Calculated properties

When BaMgIn$_{3}$ (space group I$\bar{4}$m2) (+1% (001) biaxial strain) is calculated with SevenNet-0 (machine-learned potential), the V/N is 31 Å^3/atom.
We ran MACE-MPA-0 (machine-learned potential) on B$_{2}$SiGe$_{3}$P$_{2}$ (space group C2) and found that its V/N is 16 Å^3/atom.
We ran PBEsol on Al$_{3}$AsSb$_{2}$ (space group Imm2) and found that its V/N is 27 Å^3/atom.
We ran SOGGA on InHgBi$_{2}$Sb$_{2}$ (space group Pm) and found that its V/N is 29 Å^3/atom.
When AgCNS (space group Pnnm) (-0.75% (001) biaxial strain) is calculated with HSE06, the V/N is 22 Å^3/atom. When unstrained AgCNS (Pnnm) is measured, the volume is 20.16 Å³/atom (diffraction).
When In$_{2}$Al$_{2}$P$_{3}$As (space group R3m) is calculated with r2SCAN, the V/N is 24 Å^3/atom.
When ScNaSSe (space group R3m) is calculated with r2SCAN-L, the V/N is 24 Å^3/atom.
We ran PET-OMat-S (machine-learned potential) on Ga$_{2}$Al$_{2}$PAs$_{3}$ (space group Fmm2) (-1.5% (001) biaxial strain) and found that its V/N is 23 Å^3/atom.
When Cu7Si (space group Fm-3m) (+1% uniaxial strain along [110]) is calculated with LDA, the V/N is 11 Å^3/atom.
We ran SevenNet-l3i5 (machine-learned potential) on SrRhGa3 (space group I4mm) and found that its V/N is 21 Å^3/atom.
When Ga$_{2}$CO (space group I$\bar{4}$2d) is calculated with SevenNet-0 (machine-learned potential), the V/N is 13 Å^3/atom.
We ran SevenNet-l3i5 (machine-learned potential) on TaSi$_{2}$C$_{3}$ (space group I$\bar{4}$m2) and found that its V/N is 12 Å^3/atom.
When Ti2Re (space group P-3m1) is calculated with PBEsol, the V/N is 15 Å^3/atom.
When In4AlN5 (space group I-4m2) is calculated with PET-MAD-S 1.6 (machine-learned potential), the V/N is 14 Å^3/atom.
We ran GFN1-xTB (tight binding) on GaN (+1% (10$\bar{1}$0) biaxial strain) and found that its V/N is 13 Å^3/atom. When unstrained GaN (P63mc) is measured, the volume is 11.52 Å³/atom (diffraction).
We ran MS0 on FeSi (space group Pm$\bar{3}$m) (+2% (111) biaxial strain) and found that its V/N is 10 Å^3/atom.